Computed values

Q: What does DFT-PBEsol give for Fe6AlB2 (Immm)?
A: The mean spin polarisation of a current that phonons alone scatter is 78 %, the largest spin polarisation along any direction of a current that phonons alone scatter is 81 %, the size of the mean spin polarisation of a current that phonons alone scatter is 78 % and the phonon-limited resistivity at 300 K along the best direction is 41.18 μΩ cm.

Task: estimate the DFT-r2SCAN result for BiMgO3 (R3).
Answer: lattice thermal conductivity along a at 300 K by the Boltzmann equation in r2SCAN 3.50 W/(m K), lattice thermal conductivity along b at 300 K by the Boltzmann equation in r2SCAN 3.50 W/(m K), lattice thermal conductivity along c at 300 K by the Boltzmann equation in r2SCAN 3.61 W/(m K), free path beyond which half of the heat is carried at 300 K by the Boltzmann equation in r2SCAN 55.5 nm, mean lattice thermal conductivity with one isotope of each element at 300 K by the Boltzmann equation in r2SCAN 3.54 W/(m K) and share of the heat-carrying phonons' scattering that is by four-phonon collisions at 300 K by the Boltzmann equation in r2SCAN 5.6 %

Task: estimate the DFT-r2SCAN result for the (110) surface of LaZnAl3 (I4mm).
Answer: surface energy 1.1 J/m²

Q: What does DFT-r2SCAN give for D0a MoNi3(011) surface (NSP calculation)?
A: The surface energy is 2.8 J/m².

Task: estimate the DFT-r2SCAN result for K5Na3Ta5Nb3O24 (P1).
Answer: volume 13 Å³ per atom

Task: estimate the DFT-r2SCAN result for CuGaSeS (Pmm2).
Answer: volume 20 Å³ per atom

Task: estimate the r2SCAN+rVV10 result for In2Ga4O9 (P-3c1).
Answer: net magnetic moment 0.0 μB per atom

Task: estimate the Boltzmann equation in PET-MAD, on a structure that the potential relaxed and DFT didn't result for CuZn2GaTe4 (I-42m) (temperature: 300).
Answer: share of the lattice thermal conductivity that is tunnelling between modes at 300 K by the Boltzmann equation in a learned potential 0.72 %, share of the heat-carrying phonons' scattering that is by four-phonon collisions at 300 K by the Boltzmann equation in a learned potential 15.1 %, free path beyond which half of the heat is carried at 300 K by the Boltzmann equation in a learned potential 188.1 nm, lattice thermal conductivity along a at 300 K by the Boltzmann equation in a learned potential 12.51 W/(m K), lattice thermal conductivity along b at 300 K by the Boltzmann equation in a learned potential 12.51 W/(m K) and lattice thermal conductivity along c at 300 K by the Boltzmann equation in a learned potential 13.24 W/(m K)

Q: What does r2SCAN+rVV10 give for chalcopyrite BeSnAs2(111) surface (remark: may be polar)?
A: The surface energy is 1.1 J/m².

Q: What does r2SCAN with the coupling to phonons give for D022 NbAl3 (I4/mmm)?
A: The Sommerfeld coefficient γ in r2SCAN is 1.70 mJ/(mol K²).

Task: estimate the DFT-r2SCAN result for the (221) surface of ZrMn4Si2 (P42/mnm).
Answer: surface energy 1.9 J/m²

Q: What does DFT-r2SCAN give for LaNi2Si2 (I4/mmm)?
A: The resistivity at 300 K of a square wire 8 nm wide in r2SCAN, with any correction for spin-orbit coupling is 26.8 μΩ cm, the Drude lifetime of the electrons at 300 K in r2SCAN, with any correction for spin-orbit coupling is 8.6 fs, the phonon-limited resistivity at 77 K by Ziman's formula in r2SCAN, with any correction for spin-orbit coupling is 4.40 μΩ cm, the plasma energy in r2SCAN, with any correction for spin-orbit coupling is 4.64 eV, the rise of the phonon-limited resistivity with temperature at 300 K in r2SCAN, with any correction for spin-orbit coupling is 0.363 % per K and the ratio of the highest to the lowest resistivity by direction in r2SCAN, with any correction for spin-orbit coupling is 1.72.

Task: estimate the Boltzmann equation in r2SCAN+rVV10 result for anorpiment (As2S3) (P-1).
Answer: share of the lattice thermal conductivity that is tunnelling between modes at 300 K by the Boltzmann equation in r2SCAN 8.57 %, ratio of the best direction's lattice thermal conductivity to the worst's at 300 K by the Boltzmann equation in r2SCAN 3.03, lattice thermal conductivity in its worst direction at 300 K by the Boltzmann equation in r2SCAN 0.67 W/(m K), mean width of the phonons, as a share of their frequency, at 300 K by the Boltzmann equation in r2SCAN 1.59 % and mean lattice thermal conductivity at 300 K by the Boltzmann equation in r2SCAN 1.45 W/(m K)
In experiments on As2S3 (amorphous), the thermal conductivity is 0.163 W/(m K) (283 K).

Q: What does DFT-r2SCAN give for UCo2Ge2 (I4/mmm)?
A: The volume is 16 Å³ per atom.
Measurements on it find a volume of 15.81 Å³/atom (diffraction).

Q: What does DFT-r2SCAN give for Mn2CoGe(010) surface (Imm2)?
A: The work function is 4.5 eV.

Q: What does DD-RSH-CAM with spin-orbit coupling give for Ba5Ga6O14 (Cmc21)?
A: The computed excess of the least direct gap over the band gap by DD-RSH-CAM is 0.09 eV.

Task: estimate the DFT-r2SCAN result for RbErZnSe3(010) surface (Cmcm).
Answer: surface energy 0.3 J/m²

Task: estimate the r2SCAN+rVV10 result for c-In2O3.
Answer: bulk modulus 174 GPa
As measured, In2O3 (Ia-3) has a bulk modulus of 184 GPa (powder, synchrotron XRD in diamond anvil cell at room temperature).

Q: What does r2SCAN with the coupling to phonons give for Mo7Tc (Im-3m)?
A: The Sommerfeld coefficient γ in r2SCAN is 28.34 mJ/(mol K²).

Task: estimate the r2SCAN+rVV10 result for Au2ThF8(01-1) surface (P-1).
Answer: ionization potential 9.2 eV

Task: estimate the DFT-r2SCAN result for Sc2Pt3Ga5 (Cmc21).
Answer: volume 17 Å³ per atom

Task: estimate the strained cells' levels (r2SCAN, without spin-orbit coupling) result for AgCd2InS4 (Cm).
Answer: holes' deformation potential 2.0 eV

Q: What does r2SCAN+rVV10 give for CaTi2O4(110) surface (Cmcm)?
A: The work function is 2.1 eV.

Task: estimate the HSE06 with spin-orbit coupling result for GaAl3Sb4 (P-43m).
Answer: excess of the least direct gap over the band gap by HSE06 with spin-orbit coupling 0.22 eV and narrowing of HSE06's band gap by spin-orbit coupling 0.23 eV